Calculated properties

PET-OMat-S (machine-learned potential) predicts that Lu2Cu2S5 (P42/m, #84) has a formation energy of -1.06 eV/atom.

DFT (PBEsol) gives A-type Ce2O3 ((11-20) biaxial strain, ε = -4.5%) a volume of 14.1 Å³/atom. Experiment gives unstrained Ce2O3 (P321) a volume of 15.80 Å³/atom (diffraction).

HSE06 hybrid DFT predicts that AgZnNbO4 (I-4, #82) ((001) biaxial strain, ε = +1.5%) has a calculated smallest direct gap of 4.415 eV, an energy relative to the unstrained cell of 0.694 meV/atom and a mean in-plane stress, positive in tension of 0.554 GPa.

DFT (PBEsol) gives BaAs3 (C2/m, #12) (-2% [001] uniaxial strain) a volume of 26.4 Å³/atom.

r2SCAN meta-GGA gives Mg2Zr2Pt3 (R-3m, #166) a formation energy of -0.95 eV/atom.

AM05 gives tetragonal CaTiO3 (I4/mcm, #140) (under biaxial strain of -4.5% in the (001) plane, other dimensions fixed) a calculated smallest direct gap of 2.377 eV. Measurements on unstrained CaTiO3 (orthorhombic perovskite, Pnma) find a smallest direct gap of 3.5 eV (Gamma-Gamma, approximate).

HSE06 hybrid DFT predicts that MgScIr4 (F-43m, #216) (+0.5% [111] uniaxial strain) has a calculated band gap of 0.00 eV.

MACE-MPA-0 (machine-learned potential) predicts that AgZn2AlTe4 (I-42m) (remark: without LO-TO splitting) has a highest zone-center phonon frequency of 286 cm-1.